With DFT (PBEsol), we obtain for trigonal Nb2MoCN2 in P3m1 a product of resistivity and electron mean free path in the ab plane of 22.52 10⁻¹⁶ Ω m², a c-axis resistivity scaling figure of merit (ρ0λ) of 57.29 10⁻¹⁶ Ω m², a Poisson's ratio (Hill) of 0.234, a longitudinal sound velocity vl (polycrystalline) of 8.700 km s⁻¹, a polycrystalline transverse sound velocity of 5.129 km s⁻¹ and an elastic-constant Debye temperature TD of 772.3 K. With DFT (PBEsol), we obtain for tetragonal B2AlAs3 in I-4m2 (remark: without LO-TO splitting) a highest-frequency Γ mode without LO–TO splitting of 648 cm^-1. With PBE+D3(BJ), we obtain for trigonal CdH2O2 in P-3m1 an atomic volume of 10.1 Å³ per atom. Measurements on CdH2O2 (Cm) find a volume of 9.85 Å³/atom (diffraction). Calculations on tetragonal Al4P3As in P-4m2 with DFT (PBEsol) yield a conduction-band effective mass of 0.30 m_0. Calculations on tetragonal ScAlN2 (scandium aluminum nitride) in P-4m2 (+1% (001) biaxial strain) with DFT (PBEsol) yield a Voigt–Reuss–Hill shear modulus of 59.13 GPa, a modulus of elasticity (Hill average) of 158.5 GPa, a single-crystal elastic constant C11 of 284.9 GPa, a single-crystal elastic constant C12 of 69.27 GPa and a single-crystal elastic constant C13 of 142.9 GPa. With DFT (PBEsol), we obtain for inverse perovskite Sc3AlN an electronic density of states near the Fermi level (within about 0.2 eV) of 0.456 states/eV per atom, an isotropically averaged Drude plasma energy of 3.074 eV and a ρ × λ (directional average) of 19.04 10⁻¹⁶ Ω m². Calculations on trigonal CdBeSSe in P3m1 with DFT (LDA) yield a min. optical phonon freq. at Γ (imag. as negative) of 64.31 cm^-1. Calculations on trigonal V2WCN2 in P3m1 with DFT (r2SCAN) yield a product of resistivity and electron mean free path in the ab plane of 29.18 10⁻¹⁶ Ω m², a c-axis resistivity scaling figure of merit (ρ0λ) of 94.93 10⁻¹⁶ Ω m², a Poisson's ratio (Hill) of 0.202, a longitudinal sound velocity vl (polycrystalline) of 8.547 km s⁻¹, a polycrystalline transverse sound velocity of 5.223 km s⁻¹ and an elastic-constant Debye temperature TD of 818.3 K. With PET-OMAD-S (machine-learned potential), we obtain for anatase TiO2 in I4_1/amd (pressurized to 2.5 GPa) a Voigt–Reuss–Hill shear modulus of 55.88 GPa, a modulus of elasticity (Hill average) of 153.3 GPa, a single-crystal elastic constant C11 of 380.4 GPa, a single-crystal elastic constant C12 of 148.0 GPa, a single-crystal elastic constant C13 of 156.1 GPa and a single-crystal elastic constant C33 of 203.6 GPa. Experiment gives TiO2 (phase not stated) at ambient pressure a shear modulus of 112 GPa (298 K, isotropic average from single-crystal elastic constants). Experiment gives TiO2 (tetragonal) at ambient pressure a Young's modulus of 280 GPa. With revTPSS, we obtain for hexagonal ScAuO2 (scandium gold oxide) in P6_3/mmc (at the lattice parameters of ScAgO2) a conduction-band effective mass of 0.57 m_0. Calculations on tetragonal SnSi5 (tin silicide) in I-4m2 with DFT (LDA) yield a heat of formation of 0.09 eV/atom. With DFT (LDA), we obtain for B2 CoGa in Pm-3m a heat of formation of -0.35 eV/atom. In experiments on CoGa (Pm-3m), the formation enthalpy is -71 kJ/mol, or -0.37 eV/atom (B2). With PET-OMAD-S (machine-learned potential), we obtain for rhombohedral RbTlO2 (rubidium thallium oxide) in R-3m an atomic volume of 16.6 Å³ per atom. With GW (G0W0 from PBEsol), we obtain for LaOCl in P4/nmm (at 4.5 GPa) a theoretical bandgap of 6.08 eV. With optB88-vdW, we obtain for rock-salt NaF in Fm-3m an atomic volume of 12.7 Å³ per atom. When it is measured, the volume is 12.44 Å³/atom (303 K, diffraction). Calculations on hcp Lu (pressurized to 2 GPa) with DFT (r2SCAN) yield an atomic volume of 27.8 Å³ per atom. As measured, Lu (P63/mmc) at ambient pressure has a volume of 29.50 Å³/atom (diffraction). Calculations on rhombohedral KNbO3 in R3m (at 4 GPa) with DFT (PBEsol) yield an atomic volume of 12.5 Å³ per atom. As measured, KNbO3 (P4mm) at ambient pressure has a volume of 12.98 Å³/atom (diffraction). With PET-OMAD-S (machine-learned potential), we obtain for scheelite ZrGeO4 (remark: without LO-TO splitting) a highest-frequency Γ mode without LO–TO splitting of 760 cm^-1. In experiments on it, the highest zone-centre phonon is 802 cm⁻¹ (powder, Raman spectroscopy). With DFT (r2SCAN), we obtain for tetragonal WNbGeSi3 in P4mm a room-temperature resistivity of 17.8 micro-ohm cm. With DFT (PBEsol), we obtain for rock-salt ZrN an atomic volume of 11.8 Å³ per atom. As measured, ZrN (Fm-3m) has a volume of 11.99 Å³/atom (diffraction). With DFT (LDA), we obtain for CsKH2F4 in I422 (remark: doubtful: it includes the strain energy of another functional's geometry) a KHF2–CsHF2 mixing energy (I4/mcm endmembers as reference) of 32.63 meV atom⁻¹. With DFT (PBEsol), we obtain for rhombohedral AlBNAs in R3m (remark: without LO-TO splitting) a highest-frequency Γ mode without LO–TO splitting of 868 cm^-1. With PET-OMAD-S (machine-learned potential), we obtain for L10 PdZn in P4/mmm an atomic volume of 13.7 Å³ per atom. When it is measured, the volume is 14.06 Å³/atom (diffraction). With HSEsol, we obtain for hexagonal CdS (cadmium sulfide) in P6_3/mmc a theoretical bandgap of 1.66 eV. When CdS (wurtzite, P63mc) is measured, the band gap is 2.42 eV (at Γ). With DFT (r2SCAN), we obtain for RhPtTi2 in P4/mmm (on the lattice of RhPtAl2) an electronic density of states near the Fermi level (within about 0.2 eV) of 1.237 states/eV per atom and a mean Fermi velocity ⟨vF⟩ of 3.582 10⁵ m/s. With DFT (PBEsol), we obtain for cubic perovskite CsCdBr3 a conduction-band effective mass of 0.14 m_0. Calculations on rutile-type SiO2 (pressurized to 2 GPa) with PBEsol on HSE06 bands + spin-orbit coupling yield a μn (directional avg., T = 300 K) of 372.4 cm2/V·s, an in-plane (basal) electron mobility at 300 K of 338.3 cm2/V·s and a μe,∥c (300 K) of 440.6 cm2/V·s. Experimentally, SiO2 (amorphous) at ambient pressure has an electron mobility of 20 cm²/(V s) (300 K, lattice mobility). Experimentally, SiO2 (amorphous, vitreous) at ambient pressure has an electron mobility of 20 cm²/(V s) (approximate value). With revPBE+D3(BJ), we obtain for 3C-SiC (+1% uniaxial deformation along [110]) (remark: doubtful: the result may have an error that comes from the set-up or the analysis) a conduction-band effective mass of 0.30 m_0. When unstrained SiC (zincblende, F-43m) is measured, the electron mass is 0.31 m_e. Calculations on orthorhombic Hf2TiC3 (hafnium titanium carbide) in Immm (at the lattice parameters of Nb2TiC3) with DFT (LDA) yield a theoretical bandgap of 0.00 eV. Calculations on α-Ge with RPBE yield a theoretical bandgap of 0.00 eV. Calculations on MgCu2 Laves phase with DFT (PBEsol) yield a heat of formation of -0.14 eV/atom. Measurements on it find a formation enthalpy of -34.79 kJ/mol, or -0.1202 eV/atom (powder, solution calorimetry in liquid aluminium). With EAM (force field), we obtain for 4H-Ag in P6_3/mmc a bulk modulus K of 104 GPa. Measurements on Ag (fcc, Fm-3m) find a bulk modulus of 102 GPa (298 K, from elastic constants).